HSE06+D3 run on filled skutterudite CeOs4P12 finished: isotropic shear modulus = 138 GPa, isotropic Young's modulus = 342 GPa, isotropic Poisson's ratio = 0.237, elastic constant C11 = 405 GPa, elastic constant C12 = 122 GPa, elastic constant C13 = 122 GPa
DFT (PBEsol) run on forsterite (Mg2SiO4) finished: isotropic shear modulus = 77.2 GPa, isotropic Young's modulus = 192 GPa, isotropic Poisson's ratio = 0.244, elastic constant C11 = 192 GPa, elastic constant C12 = 70.6 GPa, elastic constant C13 = 67.6 GPa [measured: shear modulus = 81.3 GPa (olivine, 300 K), Young's modulus = 201.39 GPa (forsterite), Poisson's ratio = 0.239 (orthorhombic, 293 K, polycrystal average from single-crystal data)]
r2SCAN+D4 run on FeAl2O4 spinel finished: isotropic shear modulus = 83.7 GPa, isotropic Young's modulus = 222 GPa, isotropic Poisson's ratio = 0.325, elastic constant C11 = 280 GPa, elastic constant C12 = 177 GPa, elastic constant C13 = 177 GPa [measured: shear modulus = 84.5 GPa (single crystal, MHz ultrasonics), Poisson's ratio = 0.324 (spinel, 298 K, Hill average from single-crystal constants, ultrasonic pulse), C11 = 266 GPa (hercynite, spinel, single crystal, 298 K), C12 = 182.5 GPa (hercynite, spinel, single crystal, 298 K)]
PBE0 run on hexagonal CrH (P63/mmc) finished: isotropic shear modulus = 72.9 GPa, isotropic Young's modulus = 174 GPa, isotropic Poisson's ratio = 0.196, elastic constant C11 = 213 GPa, elastic constant C12 = 52.0 GPa, elastic constant C13 = 42.9 GPa
DFT (r2SCAN) run on scheelite-type PbWO4 (No. 88) finished: isotropic shear modulus = 26.5 GPa, isotropic Young's modulus = 71.2 GPa, isotropic Poisson's ratio = 0.344, elastic constant C11 = 115 GPa, elastic constant C12 = 71.6 GPa, elastic constant C13 = 54.4 GPa
revPBE run on Ba1 F4 Mn1 (No. 36) finished: isotropic shear modulus = 17.9 GPa, isotropic Young's modulus = 47.7 GPa, isotropic Poisson's ratio = 0.331, elastic constant C11 = 101 GPa, elastic constant C12 = 30.2 GPa, elastic constant C13 = 48.0 GPa
DFT (LDA) run on AlB2-type CrB2 finished: isotropic shear modulus = 174 GPa, isotropic Young's modulus = 436 GPa, isotropic Poisson's ratio = 0.255, elastic constant C11 = 557 GPa, elastic constant C12 = 184 GPa, elastic constant C13 = 203 GPa [measured: shear modulus = 175 GPa (single crystal, 300 K, rectangular parallelepiped resonance), Young's modulus = 540 GPa, Poisson's ratio = 0.206 (single crystal, 300 K, rectangular parallelepiped resonance), C11 = 583.7 GPa (single crystal, 300 K, rectangular parallelepiped resonance), C12 = 117.3 GPa (single crystal, 300 K, rectangular parallelepiped resonance), C13 = 119.7 GPa (single crystal, 300 K, rectangular parallelepiped resonance)]
DFT (r2SCAN) run on B3 Ca4 La1 O10 (No. 8) finished: isotropic shear modulus = 41.3 GPa, isotropic Young's modulus = 109 GPa, isotropic Poisson's ratio = 0.322, elastic constant C11 = 159 GPa, elastic constant C12 = 68.9 GPa, elastic constant C13 = 83.9 GPa
revTPSS run on Ca2 N1 (No. 166) finished: isotropic shear modulus = 15.9 GPa, isotropic Young's modulus = 41.5 GPa, isotropic Poisson's ratio = 0.304, elastic constant C11 = 104 GPa, elastic constant C12 = 27.9 GPa, elastic constant C13 = 5.6 GPa
BLYP run on Ce1 In5 Rh1 (No. 123) finished: isotropic shear modulus = 28.5 GPa, isotropic Young's modulus = 72.2 GPa, isotropic Poisson's ratio = 0.268, elastic constant C11 = 94.3 GPa, elastic constant C12 = 26.3 GPa, elastic constant C13 = 34.7 GPa [measured: C11 = 146.7 GPa (tetragonal HoCoGa5 type, single crystal, 300 K, resonant ultrasound spectroscopy), C12 = 45.8 GPa (tetragonal HoCoGa5 type, single crystal, 300 K, resonant ultrasound spectroscopy), C13 = 54 GPa (tetragonal HoCoGa5 type, single crystal, 300 K, resonant ultrasound spectroscopy)]
SCAN run on rock salt TiC finished: isotropic shear modulus = 195 GPa, isotropic Young's modulus = 472 GPa, isotropic Poisson's ratio = 0.206, elastic constant C11 = 541 GPa, elastic constant C12 = 131 GPa, elastic constant C13 = 131 GPa [measured: shear modulus = 186 GPa (single crystal, 298 K, carbon-deficient, C/Ti 0.91), Young's modulus = 450 GPa (refractory fibre), Poisson's ratio = 0.19, C11 = 500 GPa (cubic, single crystal, 298 K), C12 = 113 GPa (cubic, single crystal, 298 K)]
revPBE+D3 run on half-Heusler ErPdBi finished: isotropic shear modulus = 43.6 GPa, isotropic Young's modulus = 113 GPa, isotropic Poisson's ratio = 0.296, elastic constant C11 = 146 GPa, elastic constant C12 = 64.9 GPa, elastic constant C13 = 64.9 GPa [measured: Young's modulus = 110 GPa (half-Heusler, polycrystal, PEM)]
PBE+D3 run on B1 H4 Na1 (No. 137) finished: isotropic shear modulus = 13.0 GPa, isotropic Young's modulus = 33.0 GPa, isotropic Poisson's ratio = 0.265
DFT (r2SCAN) run on antifluorite Mg2Ge finished: isotropic shear modulus = 50.3 GPa, isotropic Young's modulus = 116 GPa, elastic constant C11 = 126 GPa, elastic constant C12 = 22.1 GPa, elastic constant C13 = 22.1 GPa, elastic constant C33 = 126 GPa [measured: shear modulus = 46.9 GPa (single crystal, isotropic average of measured single-crystal elastic constants), C11 = 117.9 GPa (sound velocities), C12 = 23 GPa]
vdW-DF-cx run on Ta (Im-3m) finished: isotropic shear modulus = 66.9 GPa, isotropic Young's modulus = 181 GPa, isotropic Poisson's ratio = 0.355, elastic constant C11 = 284 GPa, elastic constant C12 = 172 GPa, elastic constant C13 = 172 GPa [measured: shear modulus = 69.2 GPa (bcc, polycrystal, 298 K), Young's modulus = 186 GPa (wire), Poisson's ratio = 0.35 (body-centered cubic), C11 = 266 GPa (single crystal, 298 K, ultrasonic pulse superposition), C12 = 154.46 GPa (cubic, single crystal, 298 K)]
rVV10 run on Mn3 Sn1 (No. 194) finished: isotropic shear modulus = 60.1 GPa, isotropic Young's modulus = 158 GPa, isotropic Poisson's ratio = 0.317, elastic constant C11 = 257 GPa, elastic constant C12 = 100 GPa, elastic constant C13 = 74.6 GPa [measured: C13 = 18.1 GPa (hexagonal kagome, antiferromagnetic, single crystal, 300 K, resonant ultrasound spectroscopy)]
r2SCAN+D4 run on Eu (No. 229) finished: isotropic shear modulus = 9.88 GPa, isotropic Young's modulus = 24.5 GPa, isotropic Poisson's ratio = 0.238 [measured: Eu (bcc, Im-3m): shear modulus = 7.8 GPa (300 K), Young's modulus = 18.2 GPa, Poisson's ratio = 0.152]
MS2 run on KAl3(SO4)2(OH)6 (R-3m) finished: isotropic shear modulus = 50.4 GPa, isotropic Young's modulus = 118 GPa, isotropic Poisson's ratio = 0.174, elastic constant C11 = 186 GPa, elastic constant C12 = 46.4 GPa, elastic constant C13 = 23.0 GPa
RPBE run on rhodochrosite (MnCO3) (R-3c) finished: isotropic shear modulus = 35.6 GPa, isotropic Young's modulus = 93.6 GPa, isotropic Poisson's ratio = 0.313, elastic constant C11 = 163 GPa, elastic constant C12 = 73.4 GPa, elastic constant C13 = 50.4 GPa [measured: C11 = 224 GPa (Brillouin scattering), C12 = 93 GPa (Brillouin scattering), C13 = 76 GPa (Brillouin scattering)]
HSEsol run on C1 Cs1 N1 S1 (No. 62) finished: isotropic shear modulus = 4.10 GPa, isotropic Young's modulus = 11.1 GPa, isotropic Poisson's ratio = 0.356, elastic constant C11 = 19.5 GPa, elastic constant C12 = 6.5 GPa, elastic constant C13 = 14.5 GPa
RPBE run on α-Co (No. 194) finished: isotropic shear modulus = 95.7 GPa, isotropic Young's modulus = 247 GPa, isotropic Poisson's ratio = 0.289, elastic constant C11 = 329 GPa, elastic constant C12 = 157 GPa, elastic constant C13 = 102 GPa [measured: shear modulus = 79.3 GPa, Young's modulus = 211 GPa (modulus in tension), Poisson's ratio = 0.31 (hexagonal), C11 = 307 GPa (hcp), C12 = 165 GPa (single crystal, 298 K), C13 = 102.7 GPa (hcp, single crystal, 298 K)]
rVV10 run on YAB (YAl3(BO3)4) finished: isotropic shear modulus = 87.3 GPa, isotropic Young's modulus = 227 GPa, isotropic Poisson's ratio = 0.299, elastic constant C11 = 390 GPa, elastic constant C12 = 185 GPa, elastic constant C13 = 91.3 GPa [measured: C11 = 404.7 GPa (295 K, ultrasonic pulse-echo), C12 = 211.4 GPa (295 K, ultrasonic pulse-echo), C13 = 97.5 GPa (295 K, ultrasonic pulse-echo)]
revPBE run on geversite (PtSb2) finished: isotropic shear modulus = 53.7 GPa, isotropic Young's modulus = 136 GPa, isotropic Poisson's ratio = 0.270, elastic constant C11 = 200 GPa, elastic constant C12 = 48.1 GPa, elastic constant C13 = 48.1 GPa [measured: C11 = 260 GPa (pyrite, single crystal, 298 K, ultrasonic pulse-echo), C12 = 68 GPa (pyrite, single crystal, 298 K, ultrasonic pulse-echo)]
r2SCANh run on γ-CuI finished: isotropic shear modulus = 15.4 GPa, isotropic Young's modulus = 41.2 GPa, isotropic Poisson's ratio = 0.336, elastic constant C11 = 53.8 GPa, elastic constant C12 = 36.0 GPa, elastic constant C13 = 36.0 GPa [measured: C11 = 45.1 GPa (sphalerite), C12 = 30.7 GPa (sphalerite)]
HSEsol run on rock salt YS finished: isotropic shear modulus = 50.2 GPa, isotropic Young's modulus = 131 GPa, isotropic Poisson's ratio = 0.299, elastic constant C11 = 265 GPa, elastic constant C12 = 30.0 GPa, elastic constant C13 = 30.0 GPa [measured: shear modulus = 48.9 GPa (from the elastic constants, on a single crystal), Young's modulus = 125.5 GPa (single crystal, isotropic average of ultrasonic single-crystal elastic constants), Poisson's ratio = 0.284 (NaCl type, polycrystal), C11 = 250 GPa, C12 = 20 GPa]
DFT (r2SCAN) run on B6 Ca1 (No. 221) finished: isotropic shear modulus = 92.3 GPa, isotropic Young's modulus = 231 GPa, isotropic Poisson's ratio = 0.252, elastic constant C11 = 454 GPa, elastic constant C12 = 6.0 GPa, elastic constant C13 = 6.0 GPa [measured: Young's modulus = 451.11 GPa (293 K)]
DFT (PBE) run on Mn3O4 (I41/amd) finished: isotropic shear modulus = 41.9 GPa, isotropic Young's modulus = 112 GPa, isotropic Poisson's ratio = 0.341, elastic constant C11 = 236 GPa, elastic constant C12 = 85.6 GPa, elastic constant C13 = 85.3 GPa
rev-vdW-DF2 run on rock-salt VN (Fm-3m) finished: isotropic shear modulus = 163 GPa, isotropic Young's modulus = 420 GPa, isotropic Poisson's ratio = 0.287, elastic constant C11 = 647 GPa, elastic constant C12 = 170 GPa, elastic constant C13 = 170 GPa [measured: shear modulus = 159 GPa (isotropic average), Young's modulus = 380 GPa (cubic, 298 K); VN (Fm-3m): Poisson's ratio = 0.256 (film, VRH average of measured elastic constants); VN (cubic, Fm-3m): C11 = 530 GPa (epitaxial single-crystal film on MgO(001), 1.2 um thick, SAW velocity directional variation), C12 = 142 GPa (epitaxial single-crystal film on MgO(001), 2.6 um thick, SAW velocity directional variation)]
B3LYP run on Zr3Al (Pm-3m) finished: isotropic shear modulus = 56.1 GPa, isotropic Young's modulus = 141 GPa, isotropic Poisson's ratio = 0.260, elastic constant C11 = 156 GPa, elastic constant C12 = 69.2 GPa, elastic constant C13 = 69.2 GPa [measured: Young's modulus = 135 GPa (L1_2)]
rev-vdW-DF2 run on orthorhombic perovskite ScAlO3 finished: isotropic shear modulus = 123 GPa, isotropic Young's modulus = 310 GPa, isotropic Poisson's ratio = 0.259, elastic constant C11 = 436 GPa, elastic constant C12 = 150 GPa, elastic constant C13 = 133 GPa [measured: shear modulus = 140 GPa (perovskite, isotropic aggregate)]
BEEF-vdW run on B2 C1 Ni2 Y1 (No. 139) finished: isotropic shear modulus = 71.7 GPa, isotropic Young's modulus = 190 GPa, isotropic Poisson's ratio = 0.323, elastic constant C11 = 269 GPa, elastic constant C12 = 133 GPa, elastic constant C13 = 136 GPa [measured: C11 = 279.4 GPa (77 K, ultrasonic phase method), C12 = 143.9 GPa (77 K, ultrasonic phase method), C13 = 125 GPa (300 K, ultrasound)]
revPBE+D3 run on Re2C (P63/mmc) finished: isotropic shear modulus = 288 GPa, isotropic Young's modulus = 706 GPa, isotropic Poisson's ratio = 0.225, elastic constant C11 = 777 GPa, elastic constant C12 = 237 GPa, elastic constant C13 = 210 GPa